Computed values

crystal  symmetry  case  method  remark  conduction band minimum below the vacuum level [eV]  lab value
BaCl<sub>2</sub> (barium chloride)  -  (001) surface slab, about 9 Å thick, with I for the outermost Cl  PBEsol  -  2.2  -
wurtzite CdS(11-20) surface  P6<sub>3</sub>mc  12.6 Å film  HSE06@PBE  -  4.3  CdS (P63mc): electron affinity 4.8 eV (single crystal, photoemission)
rhombohedral ScGaO<sub>3</sub> (scandium gallium oxide)  R3c  (11-20) surface plane, 5.2 Å film  LDA  -  3.9  -
monoclinic BiSbSe<sub>2</sub>Te  P2/m  nanosheet, 2 layers  PBE+D3(BJ)  -  4.7  -
rhombohedral ordered Hg<sub>0.5</sub>Mg<sub>0.5</sub>Te(11-20) surface  R3m  4.6 Å film  HSE06@PBE  -  3.3  -
ordered Mg<sub>0.25</sub>Cd<sub>0.75</sub>I<sub>2</sub>  -  nanosheet  PBE+D4  -  4.0  -
W<sub>4</sub>S<sub>3</sub>O<sub>5</sub>  -  neutral O vacancy (VO) (site 3 of 4) in a sheet, 36-atom cell  PBEsol0  doubtful  3.8  -
rhombohedral CdCl<sub>2</sub> (cadmium chloride)  R-3m  nanosheet, 1 layer  vdW-DF-cx  -  3.7  -